PBE0 predicts that a N-on-O substitution (site 3 of 3) in ordered Ba0.5Sr0.5TiO3 [Amm2, orthorhombic] (N doping level: 16.7%) (remark: doubtful: the step to a band edge, which was taken from another method's bands, may not hold here) has a calculated E_gap (HOMO-LUMO) of 0.000 eV. SevenNet-0 (machine-learned potential) predicts that ZnO [F-43m] has a polycrystalline longitudinal elastic wave velocity vl of 5.707 km s⁻¹, a shear sound speed (polycrystalline) of 2.566 km s⁻¹ and a Debye temperature (elastic) of 372.1 K. Experiment gives ZnO (P63mc) a transverse speed of sound of 2.945 km/s (300 K). Experiment gives ZnO (wurtzite, P63mc) a Debye temperature of 400 K (300 K). Experiment gives ZnO (zincite, P63mc) a longitudinal speed of sound of 6.4 km/s. PBE gives Sb substituting for Si (site 4 of 4) in IrPt3Si4 [Pm] (1 in 16) a substitution energy E_sub of 1.8 eV. LDA gives B3N2P [Imm2, orthorhombic] a cell volume per atom of 8 Å3/atom. PET-MAD-S 1.6 (machine-learned potential) predicts that CuZnS2 [P3m1, trigonal] has a single-crystal elastic constant C44 of 20.68 GPa. PET-MAD-S 1.6 (machine-learned potential) predicts that a Cl-on-C substitution (site 1 of 2) in epsilon-W2C (1-in-9 replacement) has a substitution energy E_sub of 5.4 eV. r²SCAN gives the (10-10) surface plane of MoN [P6_3/mmc, hexagonal] (5.0-Å-thick slab) a density of states within about 0.2 eV of the Fermi energy of 0.453 states/eV per atom. SevenNet-0 (machine-learned potential) predicts that NiSi [Pmmn, orthorhombic] (remark: doubtful: it relaxed to a cell whose proportions differ from the given one's by over 8%) has a cell volume per atom of 12 Å3/atom. In the lab, NiSi (Pnma) shows a volume of 12.09 Å³/atom (diffraction). r²SCAN gives rock-salt SnS [Fm-3m] a cell volume per atom of 24 Å3/atom. In the lab, it shows a volume of 24.39 Å³/atom (diffraction). PET-OMat-S+D3(BJ) (machine-learned potential) gives BiSbI6 [R3] a wavenumber of the lowest-lying optical phonon at the Brillouin zone centre (negative if imaginary) of 35.01 cm-1. PBEsol gives the (11-20) surface of δ-WN [P-6m2] (5.7 Å film) a density of states within about 0.2 eV of the Fermi energy of 0.336 states/eV per atom. PBE gives a neutral vacant F site in CrF3 [R-3c, rhombohedral] (F-rich limit, 32-atom supercell) a defect formation energy of 4.5 eV. PBEsol predicts that the (100) surface plane of Li3GaAl2O6 [C2/m, monoclinic] (4.3-Å-thick slab) has a mean nearest-neighbour distance of 1.789 Å, a slab thickness between the outermost nuclei of 3.392 Å and a shortest interatomic distance of 1.670 Å. SCAN gives the (010) surface plane of ordered Sn0.5Ge0.5N [Ima2, orthorhombic] (11.5-Å-thick slab) a conduction band minimum below the vacuum level of 3.9 eV. PBEsol predicts that the (100) surface plane of ordered Ga0.8Al0.2As [I-4, tetragonal] (4.5-Å-thick slab) has a mean nearest-neighbour distance of 2.490 Å, a slab thickness between the outermost nuclei of 3.914 Å and a shortest interatomic distance of 2.431 Å. SCAN gives the (10-10) surface plane of delafossite CuRhO2 [R-3m, rhombohedral] (4.4-Å-thick slab) a workfunction of 5.8 eV. PBEsol predicts that the (001) surface plane of Pd4S [P-42_1c, tetragonal] (8.3-Å-thick slab) has a density of states within about 0.2 eV of the Fermi energy of 0.644 states/eV per atom. SevenNet-l3i5 (machine-learned potential) predicts that the (0001) surface plane of A-type Lu2O3 [P-3m1, trigonal] (11.4-Å-thick slab) has a surface energy of 0.8 J/m^2. WC predicts that neutral H at an interstitial site in ordered Sn0.2Ge0.8 [C2/m, monoclinic] (Ge-rich limit, 30-atom supercell) (remark: doubtful: it includes the strain energy of another functional's geometry) has a defect formation energy of 1.4 eV. PBE gives HfGeSn2O8 [Immm, orthorhombic] a calculated band gap Eg of 1.2 eV. PET-OMAD-S (machine-learned potential) predicts that SnPb3Ge2Si2 [Fmm2, orthorhombic] (remark: doubtful: it relaxed to a cell whose proportions differ from the given one's by over 8%) has a formation enthalpy of 0.3 eV per atom. revTPSS predicts that the (001) surface plane of SnS2 [Fd-3m, cubic] (7.8-Å-thick slab) has a calculated smallest valence-to-conduction band gap at the same k-point of 1.219 eV. When bulk SnS2 (P-3m1) is measured, the smallest direct gap is 2.88 eV (optical measurement). PET-OMAD-S+D3(BJ) (machine-learned potential) predicts that In2GaAlSb4 [Cm] has a formation enthalpy of 0.0 eV per atom. PBEsol predicts that the (11-20) surface plane of BeSiP2 [R3m, rhombohedral] (9.0-Å-thick slab) (remark: doubtful: the gap is so narrow that the bands may be crossed or inverted) has a calculated band gap Eg of 0.0 eV. PBEsol gives Al2CTe [R3m, rhombohedral] a wavenumber of the lowest-lying optical phonon at the Brillouin zone centre (negative if imaginary) of 107.5 cm-1. PBE0@PBE predicts that the (11-20) surface plane of ordered Cd0.5Zn0.5Te [R3m, rhombohedral] (4.4-Å-thick slab) has a calculated smallest valence-to-conduction band gap at the same k-point of 3.643 eV. PBE+D3(BJ) predicts that a sheet of ScSbSe2Te [R3m] (2 layers) has a mean nearest-neighbour distance of 2.803 Å, a vertical distance between the top and bottom atoms of 16.39 Å and an average interlayer spacing of 9.623 Å. PBE predicts that PtPd2NiSi4 [Pm, monoclinic] (remark: doubtful: it includes the strain energy of another functional's geometry) has a formation enthalpy of -0.5 eV per atom. PBE+D3(BJ) gives Br substituting for S (next to 3 Ta) in TaWS4 [P-6m2] (1 in 16) a substitution energy E_sub of -0.1 eV. AM05 predicts that WSiC2 [P6_3mc, hexagonal] has a density of states within about 0.4 eV of the Fermi energy of 0.452 states/eV per atom. PBE+D3(BJ) predicts that a sheet of TiSnSe4 [P2/m, monoclinic] (2 monolayers) has a mean nearest-neighbour distance of 2.592 Å, a vertical distance between the top and bottom atoms of 9.191 Å and an average interlayer spacing of 6.005 Å. vdW-DF predicts that the (010) surface plane of NiAgAl2 [C2/m, monoclinic] (4.3-Å-thick slab) has a density of states within about 0.2 eV of the Fermi energy of 0.820 states/eV per atom.